First-principles data

[HSE12s] Mn2RuC6As6 (P-31m) (remark: not the ground state): net magnetic moment = 0.00 μB/atom
[TM] SmAgPb (P63mc, hexagonal): net magnetic moment = 1.91 μB/atom
[rev-vdW-DF2] VSn2Pt2S10 (P-3m1, trigonal): net magnetic moment = 0.07 μB/atom
[DFT-PBEsol] PuCoC2 (Amm2, orthorhombic), +1.5% isotropic strain within the (001) plane: net magnetic moment = 1.20 μB/atom
[MGGAC] Mn2Fe5Ni (P4mm, tetragonal): net magnetic moment = 2.37 μB/atom
[DFT-PBEsol] CoNi7B4 (Amm2, orthorhombic), -1% strain applied along the [001] axis: net magnetic moment = 0.05 μB/atom
[vdW-DF2] CrGaF6 (R-3): net magnetic moment = 0.38 μB/atom
[DFT-PBEsol] Ti4MoCu3 (P4/mmm, tetragonal), -2.4% strain applied along the [100] axis: net magnetic moment = 0.22 μB/atom
[DFT-r2SCAN] MnFe3 (P63/mmc): net magnetic moment = 3.06 μB/atom
[DFT-PBEsol] KTmO2 (R-3m, rhombohedral): net magnetic moment = 0.50 μB/atom
[TM] Nb4Mn3Fe (Pmmm, orthorhombic), +1.6% isotropic strain within the (010) plane: net magnetic moment = 0.10 μB/atom
[rMGGAC] Hf2VS6 (R-3, rhombohedral), under 2 GPa pressure: net magnetic moment = 0.11 μB/atom
[rVV10] Nb2MoReTe8 (P3m1, trigonal) (remark: doubtful: the cells may be in different spin or electronic states, so their differences needn't come from the stated change): net magnetic moment = 0.04 μB/atom
[GAM] Fe8Li3ZnGe4 (I4/mmm, tetragonal): net magnetic moment = 1.32 μB/atom
[optPBE-vdW] SrMnIrAs2 (F222), -1.6% uniaxial strain along [001]: net magnetic moment = 0.00 μB/atom
[MS-PBEl] Ba2SrRuO6 (Fm-3m): net magnetic moment = 0.20 μB/atom
[SOGGA] ScTiAg4 (P4/mmm, tetragonal): net magnetic moment = 0.09 μB/atom
[DFT (LDA)] SrCu3Ge4O12 (Im-3, cubic): net magnetic moment = 0.15 μB/atom
[DFT-PBEsol] UIrSi (Pnma), +1.5% biaxial strain in the (001) plane, other dimensions held: net magnetic moment = 0.36 μB/atom
[r2SCAN+D3(BJ)] MgVF6 (C2/m), +1% biaxial strain in the (100) plane: net magnetic moment = 0.12 μB/atom
[DFT-r2SCAN] Sc2FeCo3 (R-3m, rhombohedral), +1.6% isotropic strain within the (0001) plane: net magnetic moment = 0.85 μB/atom
[DFT-r2SCAN] RbSmO2 (R-3m, rhombohedral), +1.5% [0001] uniaxial strain, lateral dimensions fixed: net magnetic moment = 1.25 μB/atom
[PBEsol+U] LiUO3 (R-3c): net magnetic moment = 0.20 μB/atom
[rVV10] V5MnFe4 (P4/mmm, tetragonal): net magnetic moment = 0.31 μB/atom
[DFT-PBEsol] Ta6VFe (Pmmm, orthorhombic): net magnetic moment = 0.02 μB/atom
[DFT-PBEsol] MnFe2Si (Fm-3m, cubic), -1% isotropic strain within the (001) plane: net magnetic moment = 0.75 μB/atom; vs lab value: unstrained MnFe2Si (Fm-3m): saturation moment per atom 0.625 μB (isothermal magnetization at 100 K)
[DFT-HSE06] K2MoBr5I (I4mm, tetragonal): net magnetic moment = 0.22 μB/atom
[DFT-HSE06] NiCu (Pm-3m): net magnetic moment = 0.30 μB/atom
[DFT (LDA)] Mn2Ni3AlS8 (R-3m): net magnetic moment = 0.44 μB/atom
[DFT-r2SCAN] Co5Al (P-62m, hexagonal), -2% isotropic strain within the (0001) plane: net magnetic moment = 1.37 μB/atom
[DFT-r2SCAN] FeIrNi6 (P4/mmm, tetragonal): net magnetic moment = 1.12 μB/atom
[rev-vdW-DF2] ordered WVS0.5Se3.5 (P3m1, trigonal): net magnetic moment = 0.13 μB/atom